{"compound": "CuIn4Sb4S", "space_group": "R3m", "method": "PET-OMat-S (machine-learned potential)", "atomic volume [Å³/atom]": 33}
{"compound": "hexagonal Lu₂O₃", "method": "PBEsol", "mass per unit volume [g/cm^3]": 10.51, "avg. NN distance r_NN [Å]": 2.215, "a-axis lattice constant [Å]": 3.563, "c-axis length [Å]": 5.718, "Lu-site bond length averaged over the 7 nearest neighbours [Å]": 2.315, "lab value": "Lu2O3 (Ia-3): density = 9.4 g/cm³ (powder)"}
{"compound": "RbLiAuBr4", "space_group": "Pmmm", "method": "r2SCAN", "atomic volume [Å³/atom]": 32}
{"compound": "Li₄Sc₃InTe₈", "space_group": "C2/m", "method": "PBEsol", "heat of formation [eV atom⁻¹]": -1.0}
{"compound": "Ag₈Ge", "space_group": "I4/mmm", "system": "using the Pd₈Ge cell parameters", "method": "HSE06", "mean density of states in a window of roughly ±0.2 eV centred on E_F [states/eV per atom]": 0.185}
{"compound": "C₅H₈F₄N₂O", "space_group": "C2/c", "system": "external pressure of 0.5 GPa", "method": "rVV10", "calculated smallest valence-to-conduction band gap at the same k-point [eV]": 3.629}
{"compound": "WTe₃Se₈", "space_group": "R3̄m", "method": "HSE06", "remark": "doubtful: it includes the strain energy of another functional's geometry", "heat of formation [eV atom⁻¹]": 0.0}
{"compound": "C₂H₆Hg₂O₆Te₂", "space_group": "C2/c", "system": "external pressure of 6 GPa", "method": "r2SCAN+D3(BJ)", "electron band mass [m_0]": 0.65}
{"compound": "NiAuAgSn₂", "space_group": "P3m1", "method": "HSE06", "calculated energy gap [eV]": 0.0}
{"compound": "PtFe₆Ni₇", "space_group": "P4/mmm", "method": "PBEsol+DMFT", "largest lasting magnetic moment of any d shell in the paramagnetic regime [Bohr magnetons]": 2.247, "maximum short-time (τ = 0) d-shell moment [Bohr magnetons]": 2.601}
{"compound": "TiMo₄Ge₃", "space_group": "I4/mmm", "method": "HSE06", "incompressibility [GPa]": 193}
{"compound": "Mn₄RhPt", "space_group": "F4̄3m", "method": "SCAN", "remark": "not the ground state; doubtful: it includes the strain energy of another functional's geometry", "heat of formation [eV atom⁻¹]": 0.1}
{"compound": "Mn₃Co₄Sn", "space_group": "P4/mmm", "method": "PBEsol", "atomic volume [Å³/atom]": 12}
{"compound": "Ca₂LuPt₇P₃", "space_group": "I4̄m2", "method": "HSEsol", "mean density of states in a window of roughly ±0.4 eV centred on E_F [states/eV per atom]": 0.235}
{"compound": "C₇H₃ClN₂O₂", "space_group": "P1̄", "method": "HSE06+D3", "calculated energy gap [eV]": 3.9}
{"compound": "SnSi6C3Ge4", "space_group": "Cm", "method": "LDA", "heat of formation [eV atom⁻¹]": 0.2}
{"compound": "C20H28Br2O4", "space_group": "P21/c", "system": "at 4 GPa", "method": "optB88-vdW", "remark": "doubtful", "electron band mass [m_0]": 4.66}
{"compound": "K₄WO₅", "space_group": "I4", "system": "(110)-plane biaxial strain: +1%", "method": "HSE06", "calculated smallest valence-to-conduction band gap at the same k-point [eV]": 4.734, "E_strain [meV/atom]": -0.042, "mean biaxial stress (tension positive) [GPa]": 0.060}
{"compound": "FeSnPb", "space_group": "Ima2", "method": "HSE06", "mean density of states in a window of roughly ±0.2 eV centred on E_F [states/eV per atom]": 0.360, "spin polarization around the Fermi energy [%]": -10.03, "highest spin moment of any atom [Bohr magnetons]": 3.064}
{"compound": "ordered Hg₀.₂₅Mg₀.₇₅Se₀.₇₅Te₀.₂₅", "space_group": "P3m1", "method": "r2SCAN", "mass per unit volume [g/cm^3]": 4.630, "avg. NN distance r_NN [Å]": 2.627, "a-axis lattice constant [Å]": 4.342, "c-axis length [Å]": 14.02, "Mg-site bond length averaged over the 4 nearest neighbours [Å]": 2.622}
{"compound": "Fe6GaSn", "space_group": "P-6m2", "system": "on the lattice of Fe6GaGe", "method": "r2SCAN", "avg. NN distance r_NN [Å]": 2.480, "Sn-site bond length averaged over the 12 nearest neighbours [Å]": 2.618}
{"compound": "Hf₂Ti₂C₃O", "space_group": "R3̄m", "system": "external pressure of 15 GPa", "method": "PBEsol", "atomic volume [Å³/atom]": 10}
{"compound": "ordered Sr₀.₅Ca₂.₅IrO₆", "space_group": "P1", "method": "SOGGA", "remark": "doubtful: it includes the strain energy of another functional's geometry", "heat of formation [eV atom⁻¹]": -2.1}
{"compound": "TiTaNbMo6", "space_group": "P312", "system": "+1.5% biaxial strain in the (0001) plane", "method": "LDA", "mean density of states in a window of roughly ±0.2 eV centred on E_F [states/eV per atom]": 0.749}
{"compound": "Ba3Tb2O5Cl2", "space_group": "I4/mmm", "system": "-1.2% biaxial strain in the (110) plane", "method": "PBEsol", "atomic volume [Å³/atom]": 20}
{"compound": "Mg2Mn3S2Te3", "space_group": "R3m", "method": "MACE-MPA-0 (machine-learned potential)", "heat of formation [eV atom⁻¹]": -0.6}
{"compound": "Na₂CaBr₄", "space_group": "I4/mmm", "method": "HSE06", "mass per unit volume [g/cm^3]": 2.747, "avg. NN distance r_NN [Å]": 2.778, "a-axis lattice constant [Å]": 5.654, "c-axis length [Å]": 15.34, "Na-site bond length averaged over the 9 nearest neighbours [Å]": 3.678}
{"compound": "Zn3N2", "space_group": "Fmmm", "system": "-3.6% uniaxial strain along [001], other dimensions held", "method": "HSE06", "remark": "doubtful", "calculated smallest valence-to-conduction band gap at the same k-point [eV]": 0.854, "lab value": "Zn3N2 (Ia-3): optical gap = 1.25 eV (film, optical transmission)"}
{"compound": "Zn2AlNS2", "space_group": "Cmc21", "method": "GW (G0W0@r2SCAN)", "calculated smallest valence-to-conduction band gap at the same k-point [eV]": 3.903}
{"compound": "CdC2N2S2", "space_group": "C2/c", "method": "PBEsol", "hole effective mass m_h* harmonically averaged over directions [m_0]": 1.332}
{"compound": "TiTaFeCo", "space_group": "F4̄3m", "system": "(001)-plane biaxial strain: -3%", "method": "LDA", "mean density of states in a window of roughly ±0.2 eV centred on E_F [states/eV per atom]": 1.190, "Fermi velocity averaged over the Fermi surface [10⁵ m/s]": 2.836, "spin polarization around the Fermi energy [%]": 1.25, "highest spin moment of any atom [Bohr magnetons]": 0.325, "E_strain [meV/atom]": 6.771, "mean biaxial stress (tension positive) [GPa]": -2.948}
{"compound": "MgAg₂GeTe₄", "space_group": "P1", "method": "PBEsol", "heat of formation [eV atom⁻¹]": -0.2}